| compound | space group | system | experiment | theory | formation energy [eV/atom] |
|---|---|---|---|---|---|
| vanadyl molybdate | P4/n | - | - | DFT (r2SCAN) | -2.32 |
| Pt2GeSi | Pmn21 | - | - | DFT (r2SCAN) | -0.58 |
| cesium cobalt palladium fluoride Cs2CoPdF6 | P4/mmm | - | - | r2SCAN+U | -2.39 |
| Nb2I7Br | Pc | no spin | - | r2SCAN+rVV10 | -0.61 |
| lithium dysprosium sulfide LiDyS2 | P63/mmc | - | - | vdW-DF3-opt2 | -1.91 |
| Sr3H2Br4 | P21/m | no spin | - | DFT (PBE) | -1.61 |
| francium iron fluoride FrFeF6 | R-3 | - | - | r2SCAN+U | -2.25 |
| CaIr4Ge4 | I422 | - | - | DFT (r2SCAN) | -0.29 |
| Ba2MnNbO6 | C2/c | - | - | r2SCAN+U | -3.00 |
| silver nickel chloride Ag2NiCl4 | Cmmm | - | - | r2SCAN+U | -0.79 |
| LuHf2TaO8 | P2/c | - | - | DFT (r2SCAN) | -3.62 |
| cesium rubidium oxide CsRbO | R3m | - | - | DFT (r2SCAN) | -1.07 |
| Li8Sb2O9 | P-1 | - | - | DFT (r2SCAN) | -2.03 |
| intermetallic La2Zn17 | R-3m | - | formation enthalpy -473.2 kJ/mol (powder, 298 K, solution calorimetry in liquid tin) | DFT (PBE) | -0.27 |
| CoTeSe | Pmn21 | - | - | DFT (r2SCAN) | -0.24 |
| Sr3Rh2O7 | I4/mmm | - | - | DFT (r2SCAN) | -2.03 |